orthorhombic MgKPO$_4$ (space group Pna2$_1$, No. 33); r²SCAN+rVV10; ε(0) 5.4
Th3Si(P2O7)4 (space group P1); r2SCAN (remark: without LO-TO splitting); highest Γ-point phonon frequency 1291 cm-1
monoclinic AgMoO$_6$As (space group P2$_1$/c, No. 14); DD-r²SCANH with spin-orbit coupling; theoretical band-gap energy 3.81 eV
spinel Cd$_2$SiO$_4$, carriers: electrons; PBEsol, with HSE06's band energies; mobility of electrons along the most favourable axis, calculated with full matrix elements 160 cm² V⁻¹ s⁻¹; μ(m*$_{DOS}$/m$_0$)^(3/2) for electrons 26 cm² V⁻¹ s⁻¹; τ$_m$ (electrons) 28 fs; magnitude of the thermoelectric power α for electron doping of 10¹⁸ cm⁻³ within that model 290 μV K⁻¹; acoustic phonon contribution to electron resistivity (to the nearest 5%) 0.0 %; m*$_{DOS}$ (electrons, HSE06 bands) 0.31 m₀
monoclinic sodium hafnium fluoride Na$_2$HfF$_6$ (space group P2$_1$/c, No. 14); r2SCAN; formation enthalpy -3.66 eV atom⁻¹
monoclinic ordered Sr$_{0.5}$Ca$_{0.5}$TeO$_3$ (space group P2$_1$/m, No. 11); DD-r²SCANH with spin-orbit coupling; theoretical band-gap energy 5.73 eV
cubic sodium platinum iodide Na$_2$PtI$_6$ (space group Fm-3m, No. 225); r2SCAN; ρ 4.80 g/cm3; decomposition energy (negative if stable) 105 meV atom⁻¹; E$_{coh}$ 2.36 eV atom⁻¹
monoclinic thallium gold chloride TlAuCl$_4$ (space group C2/m, No. 12); r²SCAN+rVV10 (remark: without LO-TO splitting); highest Γ-point phonon frequency 351 cm-1
rhombohedral yttrium tantalum carbide YTaC$_2$ (space group R-3m, No. 166); phonons alone in r²SCAN, at 300 K; mean free path of conduction electrons at 300 K with the r2SCAN meta-GGA 8.6 nm
orthorhombic Zr-Ta-Tc-Os compound ZrTa$_2$Tc$_2$Os (space group Pmma, No. 51); r2SCAN; V/N 16.5 Å^3/atom
rhombohedral NaHS (space group R3m, No. 160); r2SCAN; theoretical minimum vertical gap between the valence and conduction bands 3.98 eV
hexagonal NH$_4$F (space group P6$_3$mc, No. 186); r²SCAN+D3; V/N 10.0 Å^3/atom [experiment: volume = 10.17 Å³/atom (diffraction)]
triclinic Sc$_2$YSe$_3$Cl$_3$ (space group P-1, No. 2); r²SCAN+rVV10 (remark: or more); effective hole mass m$_h$* along the direction of largest mass 50 m₀
orthorhombic tantalum antimonide TaSb (space group Pnma, No. 62); r2SCAN; total magnetic moment per atom 0.00 μB/atom
Tl3ScF6 (space group R-3); r2SCAN; ρ 6.78 g/cm3; decomposition energy (negative if stable) -1 meV atom⁻¹; E$_{coh}$ 4.42 eV atom⁻¹
KIO2F2 (space group Pca21); r²SCAN+rVV10; formation enthalpy -1.58 eV atom⁻¹ [experiment: formation enthalpy = -876.6 kJ/mol (single crystal, 298 K)]
tetragonal lithium nitride LiN (space group I-4m2, No. 119); PBEsol; electron-phonon-coupling-weighted log-average phonon energy 33.9 meV; product λ⟨ω²⟩ of EPC constant and mean square phonon frequency 619 meV²
hexagonal Hf-Zr compound HfZr$_5$ (space group P-62m, No. 189); r2SCAN; V/N 23.3 Å^3/atom
rhombohedral Li$_2$BC (space group R-3m, No. 166); r²SCAN+rVV10; formation enthalpy -0.32 eV atom⁻¹
orthorhombic rubidium thallium chromium oxide RbTlCrO$_4$ (space group Pnma, No. 62); r²SCAN+rVV10; ρ 5.53 g/cm3; decomposition energy (negative if stable) 1 meV atom⁻¹; E$_{coh}$ 4.49 eV atom⁻¹
orthorhombic Ga$_2$K$_2$As$_2$O$_7$ (space group Imm2, No. 44); r2SCAN; effective mass of electrons 1.83 m₀
rhombohedral BiAgP$_2$S$_6$ (space group R3, No. 146); HSE06; V/N 26.4 Å^3/atom [experiment: BiAgP2S6 (P-1): volume = 21.67 Å³/atom (293 K, diffraction)]
SrZr2N3 (space group P-3m1); r²SCAN+rVV10; plasma energy (minimum over polarisation directions) 3.44 eV; planar-surface α$_s$ 53 %; −ε$_1$/ε$_2$ at 633 nm 0.00; reflectance at 633 nm 13 %; T$_{vis}$ (daylight, 10 nm thick film) 86 %; reflectance difference between polarizations at 633 nm 18 points
In8LuP9S36 (space group I-4, no. 82); r²SCAN+rVV10; ε(0) 8.8